{"formula": "chalcopyrite zinc germanium arsenide", "xc": "HSE", "mean atomic volume [A^3/atom]": 22.8, "lab value": "volume = 22.40 Å³/atom (diffraction)"}
{"formula": "B2 nickel monoaluminide", "sg": "Pm-3m", "xc": "PBEsol+SOC", "calculated band-gap energy [eV]": 0.00, "lab value": "band gap = 0 eV (CsCl structure, metallic, no gap)"}
{"formula": "boron monoselenide", "sg": "P-3m1", "xc": "r2SCAN+rVV10", "wavenumber of the lowest-lying optical phonon at the Brillouin zone centre (negative if imaginary) [cm-1]": 131.2, "orientation-averaged phonon thermal conductivity at 300 K [W/m-K]": 74.57, "κL perpendicular to c at 300 K [W/m-K]": 110.4, "isotropic average of the lattice thermal conductivity tensor at 300 K in the absence of isotopic disorder [W/m-K]": 148.3}
{"formula": "Ga2Al2B3Sb7", "sg": "I-4m2", "xc": "GGA-PBEsol", "remark": "without LO-TO splitting", "highest phonon wavenumber at q = 0 (without LO–TO splitting) [cm-1]": 513}
{"formula": "W3Ta", "sg": "R-3m", "xc": "GGA-PBEsol", "mean atomic volume [A^3/atom]": 16.1}
{"formula": "Na2HgTe", "sg": "Fm-3m", "xc": "GGA-PBEsol", "remark": "doubtful", "mean electronic dielectric constant ε∞": 11.20, "static refractive index n(0) averaged over directions": 3.347}
{"formula": "B2 rhodium aluminide", "sg": "Pm-3m", "xc": "HSE12", "mean atomic volume [A^3/atom]": 13.0}
{"formula": "CaRuO4", "sg": "I4_1/a", "case": "biaxially strained by -0.5% in the (001) plane", "xc": "PBEsol+SOC", "largest single-site spin moment (m_max) [Bohr magnetons]": 0.972, "largest orbital moment magnitude on any atom [Bohr magnetons]": 0.052}
{"formula": "half-Heusler TiPtGe", "sg": "F-43m", "case": "biaxially strained by -1.6% in the (001) plane", "xc": "mBEEF", "mean atomic volume [A^3/atom]": 17.0}
{"formula": "Li2TlI3", "sg": "P-4m2", "case": "at 1 GPa", "xc": "TASK", "calculated band-gap energy [eV]": 4.34}
{"formula": "MgLi2SbS4", "sg": "I-42m", "xc": "PET-OMat-S (machine-learned potential)", "mean atomic volume [A^3/atom]": 23.3}
{"formula": "boron nitride", "sg": "P-6m2", "xc": "rVV10", "formation energy from the elements [eV atom⁻¹]": -1.32, "lab value": "BN (hexagonal, P63/mmc): formation enthalpy = -60.7 kcal/mol (298 K, combustion calorimetry)"}